Calculated properties

Compound, Space group, Case, Functional, Result, experimental value
L12 Fe3Ge, -, -1% strain applied along the [111] axis, BEEF-vdW, density of electronic states g(E) within roughly 0.2 eV on either side of the Fermi level 0.799 states/eV per atom; average v_F 2.648 10⁵ m/s; spin polarisation near the Fermi level -37.44 %; largest local spin magnetic moment μ_spin 2.238 μB; strain energy E_s 0.994 meV atom⁻¹; axial stress under uniaxial loading (tensile positive) -2.640 GPa, "unstrained Fe3Ge (Pm-3m): ordered moment = 2.2 μB (for Fe, magnetization and Mossbauer spectroscopy)"
FeNi3Al4, P4/mmm, -, SCAN+rVV10, density of electronic states g(E) within roughly 0.2 eV on either side of the Fermi level 0.543 states/eV per atom, -